formula; space group; experiment; method; result
ZnBe3Se4; Pm; -; HSE06; calculated direct band gap 3.94 eV
rubidium calcium tantalum oxide (RbCa2Ta3O10); P21/c; -; HSE06; calculated direct band gap 4.27 eV
beta-CuI; P-3m1; CuI (zincblende, F-43m): band gap 3.1 eV; r2SCAN; calculated direct band gap 2.14 eV
zinc-blende ZnS; -; band gap 3.6 eV (β, 0 K); HSE06; calculated direct band gap 3.37 eV
lanthanum bismuth oxide (La5Bi3O12); P212121; -; r2SCAN+U; calculated direct band gap 2.84 eV
lithium iron oxide (LiFeO2); P63mc; LiFeO2 (cubic, Fm-3m): density 4.368 g/cm³ (single crystal); HSE06; "calculated direct band gap 2.67 eV; density 4.30 g/cc; decomposition energy (negative if stable) 54 meV atom⁻¹"
sodium gallium sulfide (Na7Ga9S16); P1; -; HSE06; "calculated direct band gap 3.26 eV; calculated energy gap including spin-orbit interaction 3.03 eV"
InGa3N4; P-43m; "In0.25Ga0.75N (alloy, wurtzite, P63mc): band gap 2.71 eV (film, spectroscopic ellipsometry); InGa3N4 (alloy, P63mc): band gap 2.55 eV (film, 105 nm, 295 K, optical transmission)"; HSE06; "calculated direct band gap 2.16 eV; calculated energy gap including spin-orbit interaction 2.15 eV; density 6.40 g/cc; decomposition energy (negative if stable) 74 meV atom⁻¹"
thallium silver zinc selenide (TlAgZn2Se4); I-42m; -; HSE06; "calculated direct band gap 0.87 eV; calculated energy gap including spin-orbit interaction 0.76 eV"
Sr6MgTh6F30; R-3; -; r2SCAN+rVV10; calculated direct band gap 0.53 eV
TeO2; Pbcn; TeO2 (alpha-TeO2 (paratellurite), P41212): smallest direct gap 3.79 eV (powder, diffuse reflectance spectroscopy); HSE06; calculated direct band gap 3.75 eV
RuSbAs; Pmn21; -; r2SCAN+rVV10; calculated direct band gap 0.85 eV
NaYSiO4; Pnma; -; HSE06; calculated direct band gap 6.25 eV
gallium aluminum oxide (Ga3AlO6); Pna21; Al0.5Ga1.5O3 (alloy, monoclinic beta, C2/m): band gap 5.15 eV (film, XPS energy loss onset); HSE06; calculated direct band gap 4.78 eV
Ga2Ge2AsTe; R3m; -; HSE06; calculated direct band gap 1.02 eV
YInN2; Pna21; -; HSE06; "calculated direct band gap 2.78 eV; calculated energy gap including spin-orbit interaction 2.59 eV; density 5.80 g/cc; decomposition energy (negative if stable) 152 meV atom⁻¹"
Cu2ZnSnTe3Se; Cm; -; HSE06; "calculated direct band gap 0.54 eV; calculated energy gap including spin-orbit interaction 0.25 eV"
CdSe3I2; P-1; -; HSE06; calculated direct band gap 2.23 eV
LiSr2Mg2AlN4; P21/m; -; HSE06; calculated direct band gap 3.32 eV
MgAlGeN3; P21; -; HSEsol; "calculated direct band gap 4.62 eV; calculated energy gap including spin-orbit interaction 4.62 eV; density 4.15 g/cc; decomposition energy (negative if stable) 12 meV atom⁻¹"
Ge3B7As3N7; P3; -; HSE06; "calculated direct band gap 2.14 eV; calculated energy gap including spin-orbit interaction 1.76 eV"
Na2Al2O(BO3)2; P-31c; -; HSE06; calculated direct band gap 6.14 eV
KB3SeO7; P21/c; -; HSE06; "calculated direct band gap 6.17 eV; calculated energy gap including spin-orbit interaction 6.16 eV; density 2.33 g/cc; decomposition energy (negative if stable) -10 meV atom⁻¹"
LiGa2PN4; I-4; -; HSE06; calculated direct band gap 4.83 eV